compound & space group & theory & volume [Å³ per atom] & expt. \\
\hline
La2CuSiN & P21/m & r²SCAN & 21.1 & - \\
TiIr5 & Cmmm & r²SCAN & 14.3 & - \\
K3PuNb2O9 & P-3m1 & r2SCAN+U & 13.6 & - \\
LaMg9Pt2 & I41/amd & r²SCAN & 21.3 & - \\
V5Ru6Si & P2/m & r²SCAN & 13.2 & - \\
MgZn2S3 & Imm2 & r²SCAN & 20.6 & - \\
Ru2WSi & P4/mmm & r²SCAN & 13.5 & - \\
ScHf7Zr2 & Cmmm & r²SCAN & 22.5 & - \\
Ba12AgAu6 & Im-3 & r²SCAN & 42.5 & - \\
PtAg4Au7 & P-1 & r²SCAN & 17.2 & - \\
Zr2V3Co & Amm2 & r²SCAN & 15.8 & - \\
C8H7BF4O2Si & P-1 & r2SCAN+rVV10 & 10.9 & volume = 11.61 Å³/atom (100 K, diffraction) \\
Rb3NaCr2Cl9 & P-3m1 & r2SCAN+U+rVV10 & 25.0 & - \\
CsVO2(SeO3) & P21 & r²SCAN & 18.6 & - \\
KCe2I6 & P-31m & r2SCAN+U & 49.9 & - \\
Zr5Ge3O & P63/mcm & r²SCAN & 17.3 & - \\